Simulation summary

Q: What does PBEsol give for C2N2TaTi3 (No. 123) (remark: without LO-TO splitting)?
A: The highest-frequency Γ mode without LO–TO splitting is 690 cm⁻¹.

Q: What does PET-OMAD-S (machine-learned potential) give for AlAs2B4P3 (No. 160) (under 6 GPa pressure) (remark: without LO-TO splitting)?
A: The highest-frequency Γ mode without LO–TO splitting is 785 cm⁻¹.

Task: estimate the PBEsol result for Nb3Ir2NiZnAl2 (Amm2) (remark: without LO-TO splitting).
Answer: highest-frequency Γ mode without LO–TO splitting 343 cm⁻¹

Task: estimate the PBEsol+SOC result for HgSnN2 (mercury tin nitride) (No. 122) (lattice fixed to that of CdSnN2) (remark: without LO-TO splitting).
Answer: highest-frequency Γ mode without LO–TO splitting 674 cm⁻¹

Q: What does r2SCAN give for Mg4IrCu intermetallic (No. 97) (under 2.5 GPa pressure) (remark: without LO-TO splitting)?
A: The highest-frequency Γ mode without LO–TO splitting is 315 cm⁻¹.

Q: What does PBEsol give for K2PbSnP2 (P3m1) (remark: without LO-TO splitting)?
A: The highest-frequency Γ mode without LO–TO splitting is 296 cm⁻¹.

Task: estimate the AM05 result for MgHfO3 (magnesium hafnate) (No. 148) (remark: without LO-TO splitting).
Answer: highest-frequency Γ mode without LO–TO splitting 665 cm⁻¹

Task: estimate the HSE06 result for Ca2LaSe3 (calcium lanthanum selenide) (No. 71) (remark: without LO-TO splitting).
Answer: highest-frequency Γ mode without LO–TO splitting 196 cm⁻¹

Q: What does PBEsol give for KBeSb (potassium beryllium antimonide) (No. 194) (remark: without LO-TO splitting)?
A: The highest-frequency Γ mode without LO–TO splitting is 505 cm⁻¹.

Q: What does SevenNet-0+D3(BJ) (machine-learned potential) give for RbK4AuSb2 (rubidium potassium gold antimonide) (No. 166) (remark: without LO-TO splitting)?
A: The highest-frequency Γ mode without LO–TO splitting is 169 cm⁻¹.

Q: What does r2SCAN give for BaCaBeSb2 (barium calcium beryllium antimonide) (No. 36) (remark: without LO-TO splitting)?
A: The highest-frequency Γ mode without LO–TO splitting is 359 cm⁻¹.

Q: What does HSE06+D3 give for SSeSi (No. 12) (under 1 GPa pressure) (remark: without LO-TO splitting)?
A: The highest-frequency Γ mode without LO–TO splitting is 594 cm⁻¹.

Task: estimate the r2SCAN+rVV10 result for SiP (silicon phosphide) (No. 160) (remark: without LO-TO splitting).
Answer: highest-frequency Γ mode without LO–TO splitting 548 cm⁻¹
In the lab, SiP (Cmc21) shows a highest zone-centre phonon of 554 cm⁻¹ (polarised Raman).

Task: estimate the r2SCAN result for Cs2SrCl4 (cesium strontium chloride) (No. 139) (remark: without LO-TO splitting).
Answer: highest-frequency Γ mode without LO–TO splitting 258 cm⁻¹

Task: estimate the rVV10 result for Hf5S2Se6Te2 (P3m1) (remark: without LO-TO splitting).
Answer: highest-frequency Γ mode without LO–TO splitting 290 cm⁻¹

Q: What does PBEsol give for ordered Ga0.625In0.375Sb (No. 156) (remark: without LO-TO splitting)?
A: The highest-frequency Γ mode without LO–TO splitting is 211 cm⁻¹.

Q: What does BEEF-vdW give for Br2ClSi (No. 12) (under 1 GPa pressure) (remark: without LO-TO splitting)?
A: The highest-frequency Γ mode without LO–TO splitting is 573 cm⁻¹.

Q: What does PBEsol give for monoclinic Ga2S3 (Cc) (-0.5% uniaxial strain along [010]) (remark: without LO-TO splitting)?
A: The highest-frequency Γ mode without LO–TO splitting is 394 cm⁻¹.
As measured, unstrained Ga2S3 (Cc) has a highest zone-centre phonon of 407 cm⁻¹ (powder, Raman scattering).

Q: What does PBEsol give for ZrPd2Ga intermetallic (No. 225) (remark: without LO-TO splitting)?
A: The highest-frequency Γ mode without LO–TO splitting is 183 cm⁻¹.

Q: What does PBEsol give for ordered ZnSe0.5S0.5 (No. 160) (remark: without LO-TO splitting)?
A: The highest-frequency Γ mode without LO–TO splitting is 245 cm⁻¹.

Task: estimate the HSE06 result for Nb2PdC (niobium palladium carbide) (No. 166) (remark: without LO-TO splitting).
Answer: highest-frequency Γ mode without LO–TO splitting 674 cm⁻¹

Task: estimate the PET-MAD-S 1.6 (machine-learned potential) result for CaS4Te2Zn5 (No. 156) (remark: without LO-TO splitting).
Answer: highest-frequency Γ mode without LO–TO splitting 334 cm⁻¹

Task: estimate the PBEsol result for Sr2Cd3O5 (Cmmm) (remark: without LO-TO splitting).
Answer: highest-frequency Γ mode without LO–TO splitting 557 cm⁻¹

Task: estimate the HSE06 result for AsCu2PSi2Ta2 (No. 99) (remark: without LO-TO splitting).
Answer: highest-frequency Γ mode without LO–TO splitting 439 cm⁻¹